{"compound": "NiHgF6", "space_group": "R-3, #148", "method": "HSE", "computed energy gap [eV]": 3.10}
{"compound": "Zr4CrFe3", "space_group": "P4/mmm, #123", "system": "on the lattice of Ti4CrFe3", "method": "GGA-PBEsol", "mean nearest-neighbour distance [Å]": 2.540, "⟨dNN⟩ (Zr site, 8-fold coordination) [Å]": 2.546}
{"compound": "α-Cr", "system": "+0.5% biaxial strain in the (001) plane", "method": "GGA-PBEsol", "average DOS within approximately ±0.2 eV of the Fermi level [states/eV per atom]": 0.699, "mean carrier speed at the Fermi energy [10⁵ m/s]": 5.241, "strain energy per atom [meV atom⁻¹]": 0.692, "mean in-plane stress (negative in compression) [GPa]": 2.851}
{"compound": "C14H4Br6N4", "space_group": "P-1", "method": "r2SCAN+D3(BJ)-ATM+SOC", "ΔEf [eV per atom]": 0.03}
{"compound": "Magnéli phase V8O15", "system": "+2.25% uniaxial strain along [010], other dimensions held", "method": "HSE", "remark": "doubtful", "computed energy gap [eV]": 0.73}
{"compound": "NaZnBiSb", "space_group": "I4/mmm, #139", "method": "GGA-PBEsol", "remark": "without LO-TO splitting", "highest Γ-point phonon frequency [cm⁻¹]": 168}
{"compound": "Mn2Fe3Pt2Pd", "space_group": "Pmm2, #25", "method": "HISS", "remark": "not the ground state", "V/N [A^3/atom]": 15.0}
{"compound": "Sr2Os4GeP3", "space_group": "Amm2, #38", "method": "r²SCAN", "average DOS within approximately ±0.2 eV of the Fermi level [states/eV per atom]": 0.378}
{"compound": "AgAlGeO4", "space_group": "I-4, #82", "system": "+1.2% biaxial strain in the (001) plane", "method": "r²SCAN", "strain energy per atom [meV atom⁻¹]": 1.047, "mean in-plane stress (negative in compression) [GPa]": 1.027}
{"compound": "rocksalt SnTe", "space_group": "Fm-3m, #225", "system": "-2.4% uniaxial strain along [001]", "method": "GGA-PBEsol", "V/N [A^3/atom]": 30.4, "measured": "unstrained SnTe (Fm-3m): volume 31.55 Å³/atom (diffraction)"}
{"compound": "SrCu2GeS4", "space_group": "P3221, #154", "system": "+1.5% uniaxial strain along [11-20]", "method": "SevenNet-l3i5 (machine-learned potential)", "strain energy per atom [meV atom⁻¹]": 0.896, "stress along the uniaxial loading direction (positive for tension) [GPa]": 0.908}
{"compound": "AgAlSiTe4", "space_group": "I-4, #82", "system": "+1.6% uniaxial strain along [001]", "method": "LAK", "electron effective mass [m_0]": 0.56}
{"compound": "TiSnPtS6", "space_group": "P3m1, #156", "system": "+1.6% biaxial strain in the (0001) plane, other dimensions held", "method": "ωB97X", "computed energy gap [eV]": 5.26}
{"compound": "Hf2Ir2Co2InPb", "space_group": "P-4m2, #115", "method": "GGA-PBEsol", "reflectivity R(λ = 589 nm) [%]": 51.79, "589 nm refractive index": 4.105, "k (589 nm)": 2.828, "193 nm refractive index": 1.852, "k (193 nm)": 2.442}
{"compound": "Cd4ZnSTe4", "space_group": "R3m, #160", "method": "HISS", "electron effective mass [m_0]": 0.15}
{"compound": "Re3Pt12Cu", "space_group": "P4/mmm", "system": "+3% shear strain between [001] and [100]", "method": "PET-OMat-S (machine-learned potential)", "strain energy per atom [meV atom⁻¹]": 4.583, "shear stress component [GPa]": 3.189}
{"compound": "URh2Si2", "space_group": "P4/nmm, #129", "method": "LDA", "V/N [A^3/atom]": 15.7, "measured": "URh2Si2 (I4/mmm): volume 16.08 Å³/atom (diffraction)"}
{"compound": "Rh4Zn3Sn", "space_group": "I4/mmm", "method": "GGA-PBEsol", "average DOS within approximately ±0.2 eV of the Fermi level [states/eV per atom]": 0.314}
{"compound": "Ca2TiGeO6", "space_group": "I4/m, #87", "method": "r²SCAN", "V/N [A^3/atom]": 10.8}
{"compound": "VCo2Si3", "space_group": "R3m, #160", "method": "SevenNet-0 (machine-learned potential)", "V/N [A^3/atom]": 13.3}
{"compound": "Co2Rh5Pt", "space_group": "I4/mmm, #139", "method": "r²SCAN", "remark": "doubtful: it includes the strain energy of another functional's geometry", "ΔEf [eV per atom]": 0.00}
{"compound": "ZrCuAl", "space_group": "Imma", "system": "+1.5% uniaxial strain along [010]", "method": "r²SCAN", "V/N [A^3/atom]": 16.3}
{"compound": "GaSb2Se", "space_group": "C2/m", "system": "started as C2/m", "method": "SevenNet-l3i5 (machine-learned potential)", "V/N [A^3/atom]": 34.5}
{"compound": "PdGeTe4", "space_group": "P2/m", "method": "MS1", "average DOS within approximately ±0.2 eV of the Fermi level [states/eV per atom]": 0.507}